Computed values

| Formula | Space group | Case | Method | Remark | Result | experimental value |
|---|---|---|---|---|---|---|
| Ag2 Ba1 Sb2 Sr1 | P-3m1, trigonal | As replacing Sb (As_Sb), 1 in 8 | mBEEF | doubtful: it includes the strain energy of another functional's geometry | energy of substitution 0.07 eV | - |
| HfTi5In6 | Immm | - | BEEF-vdW | - | D(E) averaged from about 0.4 eV below to about 0.4 eV above EF 0.869 states/eV per atom | - |
| Cs1 La1 Te2 | R-3m, rhombohedral | (11-20) surface plane, 11.7 Å film | DFT (r2SCAN) | - | surface formation energy 0.44 J m⁻² | - |
| Cs5 F4 H1 | I4/m, tetragonal | (110) surface plane, 6.7 Å film | PBEsol+D3(BJ) | doubtful | calculated lowest direct band-gap energy E_dir 3.802 eV | - |
| cesium strontium bromide | R-3, rhombohedral | (11-20) surface plane, 8.1 Å film | hybrid DFT (HSE06) | - | electron affinity 1.97 eV | - |
| Cr1 In2 O8 Te1 | Cmmm, orthorhombic | Br replacing O (Br_O) (next to 1 Cr), 1 in 16 | DFT (PBEsol) | - | D(E) averaged from about 0.4 eV below to about 0.4 eV above EF 0.196 states/eV per atom; spin polarization P close to the Fermi level 91.23 %; total spin magnetic moment of the cell 4.986 Bohr magnetons; maximum local spin moment 2.072 Bohr magnetons | - |
| Au1 La2 Mg4 Ni1 | Amm2, orthorhombic | (110) surface plane, 9.7 Å film | MS1 | doubtful: it includes the strain energy of another functional's geometry | surface formation energy 1.15 J m⁻² | - |
| Ba4 Li6 N8 Nb1 Ta1 | C2, monoclinic | - | LAK | - | harmonic average of the effective mass of holes over crystal directions 1.853 m_e | - |
| MgB7 | C2/m | Lu substituting for Mg (2-fold site), 1 in 8 | r²SCAN+SOC | doubtful: it includes the strain energy of another functional's geometry | energy of substitution -1.09 eV | - |
| C1 Ge4 Si9 | Cm, monoclinic | neutral Si-on-Ge antisite (Si_Ge) (next to 4 Si), 28-atom cell | DFT (PBEsol) | - | mean radial displacement of the defect's first coordination shell (positive outward) -0.037 Å; maximum host-atom displacement 0.042 Å | - |
| Y3BiO7 | P-1 | Ge substituting for Bi (site 2 of 2), 1 in 4 | DFT (PBEsol) | - | total spin magnetic moment of the cell 1 Bohr magnetons; maximum local spin moment 0.129 Bohr magnetons | - |
| ordered PbS0.5Se0.5 | Pmmm, orthorhombic | Cl replacing Se (Cl_Se) (site 2 of 2), 1 in 6 | hybrid DFT (HSE06) | - | calculated max. energy gap near EF 0.757 eV; calculated energy gap between occupied and unoccupied states 0.000 eV | undoped PbS0.5Se0.5 (alloy, Fm-3m): band gap 0.33 eV (300 K) |
| As2 Cs2 Ga2 O1 | - | (110)-oriented slab, about 8 Å thick (on the ordered crystal's own axes), with Rb for the outermost Cs | hybrid DFT (HSE06) | - | calculated energy gap 1.90 eV | - |
| Mg2 S3 Te1 Zn2 | P3m1, trigonal | neutral native Zn interstitial (Zn_i), 32-atom cell, from the pure elements | hybrid DFT (HSE06) | doubtful: it includes the strain energy of another functional's geometry | ΔEf 2.49 eV | - |
| Al3 Ga1 N3 P1 | Pm, monoclinic | Cd replacing Ga (Cd_Ga), 1 in 4 | TASK | - | calculated energy gap between occupied and unoccupied states 0.000 eV | - |
| Cd1 Pb5 S6 | P-3m1, trigonal | (10-10) surface plane, 10.7 Å film | hybrid DFT (HSE06) | - | electron affinity 3.78 eV | - |
| Pt1 Rh1 Sc1 Sn1 | I-4m2, tetragonal | Co replacing Rh (Co_Rh), 1 in 8 | r²SCAN+rVV10 | - | D(E) averaged from about 0.4 eV below to about 0.4 eV above EF 0.428 states/eV per atom; spin polarization P close to the Fermi level 4.70 %; total spin magnetic moment of the cell 1.74 Bohr magnetons; maximum local spin moment 1.637 Bohr magnetons | - |
| MgBiS2Br | - | (100) film, about 13 Å thick (on the ordered crystal's own axes) | HISS | - | calculated energy gap 2.26 eV | - |
| Fe1 Ge1 Sc1 | P4/nmm, tetragonal | neutral Sc vacancy (V_Sc), 24-atom cell, from the pure elements | r²SCAN+rVV10 | - | ΔEf 3.38 eV | - |
| Ga1 N8 Sc1 Y6 | P2/m, monoclinic | neutral Y vacancy (V_Y) (site 3 of 4), 32-atom cell, from the pure elements | DFT (r2SCAN) | - | ΔEf 9.29 eV | - |
| H6 K2 Mn1 | Fm-3m, cubic | Al replacing Mn (Al_Mn), 1 in 4 | PBEsol+DMFT | - | largest screened d-shell local moment in the paramagnetic phase 3.262 Bohr magnetons; largest instantaneous d-electron local moment 3.421 Bohr magnetons | - |
| Mo1 Se7 Te1 Ti2 Zr1 | Pm, monoclinic | - | hybrid DFT (HSE06) | doubtful: it includes the strain energy of another functional's geometry | heat of formation -1.01 eV per atom | - |
| CoNiCu | P4/nmm | (100) surface, 4.9 Å film | hybrid DFT (HSE06) | doubtful | electron work function 4.13 eV | - |
| Mg1 P3 Rh4 Y2 | C222, orthorhombic | - | DFT (r2SCAN) | - | cell parameter a 5.541 Å; b-axis lattice constant 5.542 Å; unit-cell parameter c 10.66 Å | - |
| Cd1 P1 S1 Se2 | - | Br replacing Se (Br_Se) in a sheet, 1 in 12 | DFT-LDA | doubtful | electron work function 5.31 eV | - |
| Sc4SbTe3 | I4/mmm | neutral Sc interstitial, 32-atom cell | r²SCAN-L | - | D(E) averaged from about 0.4 eV below to about 0.4 eV above EF 0.758 states/eV per atom | - |
| As2 Ti6 Zn1 | P-62m, hexagonal | (10-10) surface plane, 17.8 Å film | HSE12s | - | calculated energy gap 0.00 eV | - |
| NiAs-type SnCu | - | - | hybrid DFT (HSE06) | - | D(E) averaged from about 0.4 eV below to about 0.4 eV above EF 0.271 states/eV per atom | - |
| ZnGa3Al12 | P4/mmm | neutral Al-on-Ga antisite (site 1 of 2), 32-atom cell, from the pure elements | SevenNet-0 (machine-learned potential) | - | ΔEf -0.12 eV | - |
| B1 Ga1 In2 P4 | Pmm2, orthorhombic | - | DFT (r2SCAN) | - | density ρ 4.431 g/cc; avg. NN distance rNN 2.234 Å; cell parameter a 3.804 Å; b-axis lattice constant 7.634 Å; unit-cell parameter c 5.602 Å; average distance d_avg from Ga to the 4 nearest atoms 2.390 Å | - |
| Al2Rh2Ni3Ag | P-4m2 | - | mBEEF | - | D(E) averaged from about 0.4 eV below to about 0.4 eV above EF 0.658 states/eV per atom; spin polarization P close to the Fermi level -45.05 %; maximum local spin moment 0.972 Bohr magnetons | - |
| perovskite erbium orthochromite | - | - | hybrid DFT (HSE06) | doubtful | calculated energy gap 4.10 eV | band gap 3.28 eV (powder, UV-Vis diffuse reflectance) |